DFT results

Compound	Space group	Theory	Volume [Å³ per atom]	expt.
MgZnFe2Pd12	I4/mmm, no. 139	DFT (PBEsol)	14.2	-
SrPb4Se4S	Immm	BEEF-vdW	30.5	-
AuAg4Sn	P-1, no. 2	DFT (PBEsol)	17.7	-
Cs2CuMnCl6	I4/mmm, no. 139	DFT (r2SCAN)	25.8	-
BaAlGa3O7	P63, no. 173	hybrid DFT (HSE06)	12.4	-
In2Al3GaSe6	Cm	r²SCAN+D3(BJ)	26.5	-
NdAlGe2	P-3m1	DFT (r2SCAN)	22.2	-
B1 CeN	-	optPBE-vdW	16.3	volume = 15.73 Å³/atom (diffraction)
Sc8Ir2CuAu3In2	Pm, no. 6	DFT (r2SCAN)	19.1	-
TaV2Co5	Cmmm, no. 65	PET-OMat-S (machine-learned potential)	12.0	-
IrSbS	Pca21, no. 29	r²SCAN+rVV10	18.5	volume = 18.23 Å³/atom (diffraction)
Ag4B4TeSSe6	P1, no. 1	DFT (PBEsol)	18.6	-